We ran AM05 on KRbCl₂ [P4/mmm, no. 123] and found that its calculated maximum gap around the Fermi energy is 5.117 eV and its calculated energy gap between occupied and unoccupied states is 5.117 eV.
In the lab, MoSeS (P3m1) shows a band gap of 1.96 eV (film, 1 layer, 13 K, scanning tunnelling spectroscopy). We ran DFT-LDA on MoSeS [P-3m1, no. 164] (biaxially strained by +3.6% in the ordered crystal's own (0001) plane) and found that its calculated maximum gap around the Fermi energy is 0.428 eV and its calculated energy gap between occupied and unoccupied states is 0.428 eV.
We ran HSE06 hybrid DFT on a P_{Si} center (site 1 of 5) in TiSi₅C₆ [P3m1, no. 156] (6.67% P-doped) (remark: doubtful: the moment doesn't fit the electron count, so bands are partly filled on this k-mesh) and found that its calculated maximum gap around the Fermi energy is 1.529 eV, its calculated energy gap between occupied and unoccupied states is 0.000 eV, its total spin magnetic moment of the cell is 0.556 μB and its maximum local spin moment is 0.117 μB.
In the lab, undoped NaBr (NaCl structure, Fm-3m) shows a band gap of 7.5 eV (approximate value). When a Te_{Br} center in rock-salt NaBr (1 in every 16 substituted) is calculated with DFT (PBE), the calculated maximum gap around the Fermi energy is 2.868 eV and the calculated energy gap between occupied and unoccupied states is 0.000 eV.
In experiments on HfSe2 (P-3m1), the band gap is 1.13 eV. We ran r2SCAN meta-GGA on 1T-HfSe₂ and found that its calculated maximum gap around the Fermi energy is 0.826 eV and its calculated energy gap between occupied and unoccupied states is 0.826 eV.
We ran revTPSS on a vanadium dopant on a Si site (site 2 of 2) in TiSiC₂ [P3m1, no. 156] (ε_biaxial = +2%, strain plane (0001) in the ordered-cell basis, V doping level 25%) (remark: doubtful: the moment doesn't fit the electron count, so bands are partly filled on this k-mesh) and found that its calculated maximum gap around the Fermi energy is 0.617 eV and its calculated energy gap between occupied and unoccupied states is 0.000 eV.
When Al substituting for Ge in SnGeO4 [Pmn21] (1 in 4) is calculated with DFT-LDA, the calculated maximum gap around the Fermi energy is 0.864 eV and the calculated energy gap between occupied and unoccupied states is 0.000 eV.
Experimentally, undoped GaAgSe2 (I-42d) has a band gap of 1.8 eV (powder, optical band gap). When a Mn_{Ag} center in chalcopyrite GaAgSe₂ (1 in every 8 substituted) is calculated with r2SCAN meta-GGA (remark: doubtful: the moment doesn't fit the electron count, so bands are partly filled on this k-mesh), the calculated maximum gap around the Fermi energy is 0.535 eV and the calculated energy gap between occupied and unoccupied states is 0.000 eV.
We ran PBE+D3(BJ) on an I_{Te} center (site 2 of 4) in a sheet of BiSbSeTe₂ (1 in every 8 substituted) and found that its calculated maximum gap around the Fermi energy is 0.567 eV and its calculated energy gap between occupied and unoccupied states is 0.000 eV.
In the lab, unstrained GaS (P63/mmc) shows a band gap of 2.5 eV. We ran HSE06@PBE on β-GaS [P63/mmc] (under +1% of biaxial strain in the (0001) plane) and found that its calculated maximum gap around the Fermi energy is 2.153 eV and its calculated energy gap between occupied and unoccupied states is 2.153 eV.
In experiments on TeO2 (P41212), the optical gap is 3.75 eV (α). When α-TeO₂ is calculated with HSE06 hybrid DFT, the calculated maximum gap around the Fermi energy is 4.208 eV and the calculated energy gap between occupied and unoccupied states is 4.208 eV.
We ran DFT (PBEsol) on a P_{As}⁰ center in Cs₂SiAsP [Ima2, no. 46] (supercell size: 30 atoms) and found that its calculated maximum gap around the Fermi energy is 1.127 eV and its calculated energy gap between occupied and unoccupied states is 1.127 eV.
We ran DFT (PBEsol) on a C_{N} center (site 1 of 3) in Al₄YN₅ [R-3m, no. 166] (5% C-doped) (remark: doubtful: the moment doesn't fit the electron count, so bands are partly filled on this k-mesh) and found that its calculated maximum gap around the Fermi energy is 0.286 eV and its calculated energy gap between occupied and unoccupied states is 0.000 eV.
We ran HSE06@PBE on a Zn_{Hg} center in In₄HgMgS₈ [F-43m, no. 216] (1 in every 4 substituted) and found that its calculated maximum gap around the Fermi energy is 1.966 eV and its calculated energy gap between occupied and unoccupied states is 1.966 eV.
When a v_{Y}⁰ center (6-fold site) in Y₃C₂I [P-3m1, no. 164] (supercell size: 24 atoms) is calculated with PBE0, the calculated maximum gap around the Fermi energy is 0.896 eV, the calculated energy gap between occupied and unoccupied states is 0.000 eV, the total spin magnetic moment of the cell is 1 μB and the maximum local spin moment is 0.131 μB.
When B substituting for Be in NaBeAs [P63/mmc] (1 in 8) is calculated with MS2, the calculated maximum gap around the Fermi energy is 0.694 eV and the calculated energy gap between occupied and unoccupied states is 0.000 eV.
We ran r2SCAN meta-GGA on Cu substituting for Zn (site 2 of 2) in HgCdZn2S4 [P3m1] (1 in 8) and found that its calculated maximum gap around the Fermi energy is 1.120 eV and its calculated energy gap between occupied and unoccupied states is 0.000 eV.
We ran HSE06 hybrid DFT on a Liᵢ⁰ center in ZrHf₃O₈ [I-42m, no. 121] (supercell size: 24 atoms) and found that its calculated maximum gap around the Fermi energy is 4.537 eV, its calculated energy gap between occupied and unoccupied states is 1.381 eV, its total spin magnetic moment of the cell is 1 μB and its maximum local spin moment is 0.702 μB.
When W₂SSe₃ [P3m1, no. 156] is calculated with HSEsol, the calculated maximum gap around the Fermi energy is 1.342 eV and the calculated energy gap between occupied and unoccupied states is 1.342 eV.
We ran HSE06 hybrid DFT on Hf₃S₄Se₂ [P-3m1, no. 164] and found that its calculated maximum gap around the Fermi energy is 1.207 eV and its calculated energy gap between occupied and unoccupied states is 1.207 eV.
As measured, undoped BiMgLi (antifluorite type, F-43m) has a band gap of 0.4 eV. We ran AM05 on a Li_{Mg}⁰ center in half-Heusler BiMgLi [F-43m, no. 216] (supercell size: 24 atoms) and found that its calculated maximum gap around the Fermi energy is 0.462 eV and its calculated energy gap between occupied and unoccupied states is 0.000 eV.
When BaPbS2O8 [Pmc21] is calculated with optB86b-vdW, the calculated maximum gap around the Fermi energy is 4.301 eV and the calculated energy gap between occupied and unoccupied states is 4.301 eV.
Experiment gives undoped MgO (Fm-3m) a band gap of 7.8 eV. We ran PBEsol0 on a neutral F interstitial in MgO [Fm-3m] (54-atom cell) (remark: doubtful) and found that its calculated maximum gap around the Fermi energy is 4.427 eV.
We ran DFT-LDA on Mn substituting for Li (site 1 of 2) in Li2TaNbO6 [R3] (1 in 8) (remark: doubtful: the moment doesn't fit the electron count, so bands are partly filled on this k-mesh) and found that its calculated maximum gap around the Fermi energy is 1.105 eV and its calculated energy gap between occupied and unoccupied states is 0.000 eV.
We ran DFT (PBE) on a neutral Al vacancy in ScInAlN3 [P3m1] (24-atom cell) (remark: doubtful: the moment doesn't fit the electron count, so bands are partly filled on this k-mesh) and found that its calculated maximum gap around the Fermi energy is 1.413 eV and its calculated energy gap between occupied and unoccupied states is 0.000 eV.
Measurements on undoped Si3N4 (amorphous) find a band gap of 5.0 eV (approximate value). We ran r²SCAN+D4 on a neutral Si vacancy in beta-Si3N4 [P63/m] (28-atom cell) and found that its calculated maximum gap around the Fermi energy is 3.590 eV and its calculated energy gap between occupied and unoccupied states is 0.000 eV.
We ran PBEsol+D3 on a Ga_{Sn} center in SnZnCu₂S₄ [I-42m, no. 121] (1 in every 4 substituted) and found that its calculated maximum gap around the Fermi energy is 0.328 eV and its calculated energy gap between occupied and unoccupied states is 0.000 eV.
When Li6SbBi [R-3m] (under -0.5% of biaxial strain in the (0001) plane ({111} on the underlying cubic axes)) is calculated with r²SCAN+rVV10, the calculated maximum gap around the Fermi energy is 0.820 eV and the calculated energy gap between occupied and unoccupied states is 0.820 eV.
Experiment gives BiNaS2 (alloy, Fm-3m) a band gap of 1.4 eV (nanostructure, optical absorption). When BiNaS₂ [R-3m, no. 166] is calculated with HSE06+D3(BJ), the calculated maximum gap around the Fermi energy is 2.266 eV and the calculated energy gap between occupied and unoccupied states is 2.266 eV.
When a neutral Al vacancy (4-fold site) in a sheet of H2Al2SO3 (32-atom cell) is calculated with HSE06@PBE, the calculated maximum gap around the Fermi energy is 3.253 eV, the calculated energy gap between occupied and unoccupied states is 1.003 eV, the total spin magnetic moment of the cell is 1 μB and the maximum local spin moment is 0.188 μB.
In the lab, undoped KCl (rock-salt, Fm-3m) shows a band gap of 8.5 eV (approximate). When a v_{Cl}⁰ center in KCl [Immm, no. 71] (biaxial ε∥ = -1% on (110), 32 atoms/cell) is calculated with DFT (PBE), the calculated maximum gap around the Fermi energy is 4.080 eV and the calculated energy gap between occupied and unoccupied states is 0.183 eV.
When a v_{O}⁰ center (next to 2 Hf and 1 Zr) in ZrHfO₄ [Cmmm, no. 65] (supercell size: 24 atoms) is calculated with PBE0@PBE, the calculated maximum gap around the Fermi energy is 3.373 eV and the calculated energy gap between occupied and unoccupied states is 2.527 eV.